{"compound": "AlSc2N3", "space_group": "P-3m1, no. 164", "system": "on the lattice of Sc2GaN3", "method": "PET-OMat-S (machine-learned potential)", "bulk modulus [GPa]": 173}
{"compound": "Gd2Co3Zn9", "space_group": "Cmcm", "method": "PBE+U", "maximum local spin moment [μ_B]": 6.950}
{"compound": "GeSi2N4", "space_group": "Pm, no. 6", "system": "+1% biaxial strain in the (001) plane", "method": "DFT (PBE)", "cell volume per atom [Å³/atom]": 11.5}
{"compound": "TiTaMo2", "space_group": "P4/mmm", "system": "on the lattice of TiTaRu2", "method": "PET-OMat-S (machine-learned potential)", "min. optical phonon freq. at Γ (imag. as negative) [cm-1]": 128.0}
{"compound": "NbTi3N4", "space_group": "I4/mmm, no. 139", "system": "-0.5% biaxial strain in the (110) plane", "method": "DFT (PBE)", "average DOS within approximately ±0.2 eV of the Fermi level [states/eV per atom]": 0.442, "strain energy per atom [meV per atom]": 1.101, "mean in-plane stress σ∥ (positive = tensile) [GPa]": -2.889}
{"compound": "NaInO", "space_group": "P4/mmm, no. 123", "system": "+1.5% biaxial strain in the (001) plane", "method": "DFT (PBEsol)", "cell volume per atom [Å³/atom]": 17.0}
{"compound": "MoW2S3Se3", "system": "nanosheet, +2.4% uniaxial strain in its plane, at right angles to a shortest lattice vector", "method": "DFT (PBEsol)", "remark": "doubtful", "conduction band minimum below the vacuum level [eV]": 3.78}
{"compound": "w-boron nitride", "system": "+1.12% shear strain between [1-100] and [11-20]", "measured": "unstrained BN (hexagonal, AA' stacking, P63/mmc): highest zone-centre phonon = 1366 cm⁻¹ (Raman spectroscopy)", "method": "PET-OMAD-S (machine-learned potential)", "remark": "without LO-TO splitting", "highest-frequency Γ mode without LO–TO splitting [cm-1]": 1130}
{"compound": "Cd4SeTe3", "space_group": "Cm, no. 8", "system": "Cm order with 46% unlike pairs", "method": "hybrid DFT (HSE06)", "calculated E_gap [eV]": 1.48}
{"compound": "Co5Fe3", "space_group": "Pmm2, no. 25", "method": "DFT (PBEsol)", "magnetic moment [μ_B/atom]": 2.12}
{"compound": "GaInScN3", "space_group": "P3m1, no. 156", "method": "PET-MAD-S 1.6 (machine-learned potential)", "G_Hill [GPa]": 58.37, "Hill Young's modulus EH [GPa]": 154.7, "C11 [GPa]": 247.7, "C12 [GPa]": 102.4, "C13 [GPa]": 83.93, "C33 [GPa]": 287.8}
{"compound": "gadolinium cuprate", "space_group": "I4/mmm, no. 139", "system": "+3% biaxial strain in the (001) plane", "measured": "unstrained Gd2CuO4 (tetragonal, I4/mmm): a = 3.89, c = 11.85 Å", "method": "DFT (PBE)", "lattice parameter a [Å]": 4.030, "c [Å]": 11.81, "calculated density [g/cm3]": 7.657, "mean NN distance [Å]": 2.190, "d_min(Cu–first shell) [Å]": 2.015, "longest Cu–X distance (X = first-shell neighbor) [Å]": 2.015}